DFT results

Formula	Symmetry	System	Functional	Remark	Result	expt.
cubic Nb6FeRu	Pm-3	-	DFT (r2SCAN)	-	mean atomic volume 16.6 A^3/atom	-
hexagonal NbFeAs	P-62m	-	DFT (r2SCAN)	not the ground state; doubtful: it relaxed to a cell whose proportions differ from the given one's by over 8%	density of states within about 0.2 eV of the Fermi energy 0.420 states/eV per atom; degree of spin polarisation around EF 16.28 %; Hill shear modulus 78.61 GPa; Hill-averaged Young's modulus 206.7 GPa; elastic stiffness constant C11 263.8 GPa; elastic stiffness constant C12 129.8 GPa	-
hexagonal Sc3CoPb3Ge2	P-62m	using the Sc3CoGa3Ge2 cell parameters	DFT-LDA	-	density of states within about 0.2 eV of the Fermi energy 0.599 states/eV per atom	-
tetragonal BeCu2PbTe4	I-4	-	WC	-	density of states within about 0.2 eV of the Fermi energy 0.296 states/eV per atom	-
orthorhombic BaP2O4H4	Ccce	-	BLYP+D3(BJ)	doubtful: it relaxed to a cell whose proportions differ from the given one's by over 8%	theoretical direct band gap 4.711 eV	-
NiAg2CuO4	P2/m	-	DFT (r2SCAN)	-	a-axis lattice constant 5.060 Å; unit-cell edge length b 2.962 Å; c-axis lattice parameter 6.410 Å; density ρ 7.257 g cm⁻³; average nearest-neighbor distance 1.966 Å; conventional-cell β 106.8 °	-
Mg3Hg4Se2Te5	R3m	+1.6% uniaxial strain along [0001], other dimensions held	BEEF-vdW	-	strain energy 1.517 meV atom⁻¹; applied uniaxial stress (σ > 0 for tension) 0.882 GPa	-
tetragonal InB4N5	I-4	-	DFT (r2SCAN)	-	electron effective mass 0.61 mₑ	-
Pt5PdS12	C2/m	-	CAM-B3LYP	-	theoretical E_gap 3.65 eV	-
monoclinic Ga8AsP3Sb4	C2	using the Al8AsP3Sb4 cell parameters	PBE0-1/3	-	theoretical direct band gap 2.485 eV	-
triclinic C10H4N2S2	P-1	-	r²SCAN+D3(BJ)	-	a-axis lattice constant 3.768 Å; unit-cell edge length b 7.408 Å; c-axis lattice parameter 8.062 Å; density ρ 1.619 g cm⁻³; average nearest-neighbor distance 1.238 Å; d_min(H–first shell) 1.080 Å	-
monoclinic ZrMnO4	P21/c	at 6 GPa	DFT (PBEsol)	-	orientationally averaged effective hole mass (harmonic average) 2.381 mₑ; largest atomic spin magnetic moment 2.587 μB	-
Sr3Cr2O8	R-3m	-0.75% uniaxial strain along [0001]	DFT (r2SCAN)	-	density of states within about 0.4 eV of the Fermi energy 0.381 states/eV per atom; degree of spin polarisation around EF 100 %; largest atomic spin magnetic moment 1.002 μB; strain energy 0.441 meV atom⁻¹; applied uniaxial stress (σ > 0 for tension) -1.241 GPa	-
Pb2ZnSTe2	I4/mmm	-	hybrid DFT (HSE06)	-	theoretical E_gap 0.82 eV	-
orthorhombic SrTiO3	Amm2	-	DFT (PBEsol)	-	mean atomic volume 11.8 A^3/atom	SrTiO3 (Pm-3m): volume 11.85 Å³/atom (diffraction)
rhombohedral TaNb4N5	R-3m	at 6 GPa	MACE-MPA-0 (machine-learned potential)	-	mean atomic volume 10.8 A^3/atom	-
C4H12F4O2Te2Pb2	P-1	at 4.5 GPa	rev-vdW-DF2	-	theoretical E_gap 2.99 eV	-
orthorhombic Hf4Fe3Pt	Pmmm	non-spin-polarized	DFT (r2SCAN)	-	mean atomic volume 15.9 A^3/atom	-
orthorhombic K8AgAuBr6	Immm	-	DFT (r2SCAN)	-	formation energy from the elements -1.55 eV/atom	-
Fe2Pd8Ru	C2/m	-	MACE-MPA-0 (machine-learned potential)	-	Hill shear modulus 67.36 GPa; Hill-averaged Young's modulus 178.7 GPa; polycrystalline Poisson's ratio ν (Hill average) 0.327; polycrystalline longitudinal sound velocity 4.905 km/s; shear sound speed (polycrystalline) 2.490 km/s; Debye temperature from elastic constants 338.5 K	-
rhombohedral WCo2Ni2Al5	R3m	-	DFT (PBEsol)	-	density of states within about 0.2 eV of the Fermi energy 0.664 states/eV per atom	-
trigonal Ti5Se6Te4	P-3m1	-	hybrid DFT (HSE06)	doubtful: it includes the strain energy of another functional's geometry	formation energy from the elements -1.10 eV/atom	-
scheelite-type YVO4	I41/a	+2.4% biaxial strain in the (100) plane, other dimensions held	DFT (PBEsol)	-	orientationally averaged effective hole mass (harmonic average) 2.251 mₑ; average in-plane stress (tensile positive) 7.213 GPa	-
BaYCuTe2Se	Cmc21	-	hybrid DFT (HSE06)	-	theoretical E_gap 1.35 eV	-